Formula & Space group & Functional & Remark & Result & measured \\
\hline
F6 Ga1 In1 Sn1 & #143 & TASK & - & hole mass (harmonic mean over directions) 2.554 m_e & - \\
Cs1 Sc1 Se1 Te1 & #160 & PBEsol & - & hole mass (harmonic mean over directions) 0.309 m_e; shear modulus (Hill average) 21.82 GPa; Young's modulus (Hill average) 54.67 GPa; elastic constant C11 63.28 GPa; elastic constant C12 18.88 GPa & - \\
Be4Se3O & P-43m & r²SCAN+D4 & - & hole mass (harmonic mean over directions) 0.470 m_e; highest zone-centre vibration of the computed cell 662.0 cm⁻¹ & - \\
Y3NO3 & R-3m & LDA & - & hole mass (harmonic mean over directions) 0.843 m_e & - \\
Na2 O6 Te1 Ti1 & #225 & mBEEF & doubtful & hole mass (harmonic mean over directions) 1.393 m_e & - \\
Mg2Zn3CdSe6 & P1 & r2SCAN & - & hole mass (harmonic mean over directions) 0.468 m_e; shear modulus (Hill average) 21.51 GPa; Young's modulus (Hill average) 57.29 GPa; highest zone-centre vibration of the computed cell 289.6 cm⁻¹; energy of mixing from MgZn2Se3 and MgCd2Se3 in the Cmc21 structure 3.767 meV/atom; Poisson's ratio (Hill average) 0.332 & - \\
ordered Cs$_{0.5}$Na$_{0.5}$MgSb & #99 & PBEsol & - & hole mass (harmonic mean over directions) 0.455 m_e; shear modulus (Hill average) 9.18 GPa; Young's modulus (Hill average) 23.66 GPa; elastic constant C11 51.88 GPa; elastic constant C12 3.88 GPa & - \\
ordered Na$_{0.5}$Li$_{1.5}$BeS$_{2}$ & #8 & r2SCAN & - & hole mass (harmonic mean over directions) 0.987 m_e; highest zone-centre vibration of the computed cell 596.5 cm⁻¹; energy of mixing from Na2BeS2 and Li2BeS2 in the Ibam structure 15.16 meV/atom & - \\
beta-CuAlO$_{2}$ & - & optPBE-vdW & doubtful & hole mass (harmonic mean over directions) 5.905 m_e & CuAlO2 (delafossite 3R, R-3m): hole mass 0.6 m_e (single crystal, in the basal plane, 300 K, ARPES) \\
ordered Mo$_{0.25}$W$_{0.75}$S$_{3}$ & #75 & TM & - & hole mass (harmonic mean over directions) 2.213 m_e & - \\
Br6 Fe1 In1 & #2 & r²SCAN+rVV10 & - & hole mass (harmonic mean over directions) 0.746 m_e & - \\
ordered KLiCdSe$_{1.5}$S$_{0.5}$ & #5 & PBEsol & - & hole mass (harmonic mean over directions) 0.487 m_e; shear modulus (Hill average) 9.24 GPa; Young's modulus (Hill average) 24.69 GPa; Poisson's ratio (Hill average) 0.336; longitudinal speed of sound in a polycrystal 3.067 km/s & - \\
Ba2 Se5 Si1 & #8 & r2SCAN & - & hole mass (harmonic mean over directions) 0.829 m_e; shear modulus (Hill average) 9.47 GPa; Young's modulus (Hill average) 25.61 GPa; Poisson's ratio (Hill average) 0.352; longitudinal speed of sound in a polycrystal 2.984 km/s & - \\
Ag1 As4 Ba1 Li3 Sr3 & #8 & r2SCAN & - & hole mass (harmonic mean over directions) 0.294 m_e; shear modulus (Hill average) 34.07 GPa; Young's modulus (Hill average) 81.48 GPa; highest zone-centre vibration of the computed cell 412.0 cm⁻¹; energy of mixing from Ba4Li3AgAs4 and Sr4Li3AgAs4 in the Imm2 structure 4.408 meV/atom; Poisson's ratio (Hill average) 0.196 & - \\
Ge1 Mg1 N2 & #166 & TASK & - & hole mass (harmonic mean over directions) 0.697 m_e & - \\
CaBiSe3 & C2/m & LDA & doubtful & hole mass (harmonic mean over directions) 0.514 m_e & - \\